DFT results

Ni; GGA-PBE; incompressibility 196 GPa [lab value: bulk modulus 190.3 GPa (mean of published measurements)]
trigonal W₃NbS₆Se₂ (P3m1); GFN1-xTB (tight binding); incompressibility 60 GPa
wurtzite CdSe; r²SCAN+SOC; incompressibility 51 GPa [lab value: bulk modulus 53 GPa (wurtzite)]
scacchite (MnCl₂); rev-vdW-DF2 (remark: not the ground state); incompressibility 24 GPa [lab value: bulk modulus 17.8 GPa]
hexagonal TaN (P6₃/mmc); MACE-MPA-0 (machine-learned potential); incompressibility 340 GPa [lab value: TaN (phase not stated): bulk modulus 288 GPa]
tetragonal CGeSi₁₄ (P-42m); PET-MAD-S 1.6 (machine-learned potential); incompressibility 96 GPa
monoclinic PtCoNi₂Si₈ (Cm); SevenNet-0 (machine-learned potential); incompressibility 154 GPa
InScNP (P3m1); LDA; incompressibility 98 GPa
Cr2HfTiN4 (P2/m); PET-OMat-S (machine-learned potential); incompressibility 250 GPa
rhombohedral ZnSiN₂ (R-3m); optB88-vdW; incompressibility 216 GPa
rhombohedral YScAl₂N₄ (R-3m); GGA-PBEsol; incompressibility 214 GPa
CoCu (P-3m1); MACE-MPA-0 (machine-learned potential); incompressibility 159 GPa
monoclinic Ta₂W₃ (C2/m); EAM (force field); incompressibility 258 GPa
rock-salt YN; GGA-PBEsol; incompressibility 171 GPa
tetragonal CuAgCl₂ (P4/mmm); GGA-PBEsol; incompressibility 64 GPa
elpasolite Cs₂NaBiF₆ (Fm-3m); GGA-PBE; incompressibility 30 GPa
hexagonal AlHfN₂F (P-6m2); PET-MAD-S 1.6 (machine-learned potential); incompressibility 192 GPa
orthorhombic In₂GaPAs₂ (Imm2); PET-OMat-S (machine-learned potential); incompressibility 55 GPa
alpha-CsPbI₃ (Pm-3m); GGA-PBE; incompressibility 15 GPa [lab value: CsPbI3 (Pnma): bulk modulus 14 GPa (powder, synchrotron XRD in a diamond anvil cell)]
BiAs (P63/mmc); GGA-PBEsol; incompressibility 66 GPa
Cd4SSe2Te (Pm); PET-OMat-S+D3(BJ) (machine-learned potential); incompressibility 49 GPa
rhombohedral PbTa₂O₆ (R3); MACE-MPA-0 (machine-learned potential); incompressibility 81 GPa
hexagonal Au₂CuSn₃ (P6₃/mcm); PET-MAD-S 1.6 (machine-learned potential); incompressibility 82 GPa
tetragonal WReO₆ (P4/mmm); MACE-MPA-0 (machine-learned potential); incompressibility 210 GPa